| Formula | Space group | System | experiment | Theory | Remark | Result |
|---|---|---|---|---|---|---|
| CdZn5O6 | P3m1 | N substituting for O (site 4 of 6), 1 in 18 | - | PBE | doubtful | total spin magnetic moment of the cell 0.169 Bohr magnetons; maximum atom-resolved spin moment 0.051 Bohr magnetons |
| Pd6SiGe2 | P-6 | - | - | PET-OMAD-S (machine-learned potential) | - | average volume per atom 14.5 Å³ per atom |
| CdBeSeS | Pmm2 | neutral interstitial F (Fᵢ), 32-atom cell, μi = μi(pure element) | - | SevenNet-l3i5 (machine-learned potential) | - | E_f -2.41 eV |
| cubic ScN | - | (110) face, 6.4 Å slab | - | RPBE | - | E_vac − E_CBM 2.31 eV |
| SnHfPb₂O₆ | P4mm | - | - | HSEsol | - | theoretical energy gap 3.44 eV |
| AlN | Fm-3m | (001) surface, 6.1 Å film | - | PBEsol | - | mean NN distance 2.014 Å; slab thickness d between the centres of the outermost atoms 4.139 Å; min. internuclear distance 1.999 Å |
| alpha-PbO2-type SnO₂ | - | - | SnO2 (Pbcn): band gap = 3.74 eV (film, optical transmission) | PW91 | - | theoretical smallest valence-to-conduction band gap at the same k-point 0.748 eV |
| K2PdC2 | P-3m1 | neutral C vacancy, 30-atom cell | - | PBE | - | total spin magnetic moment of the cell 1.999 Bohr magnetons |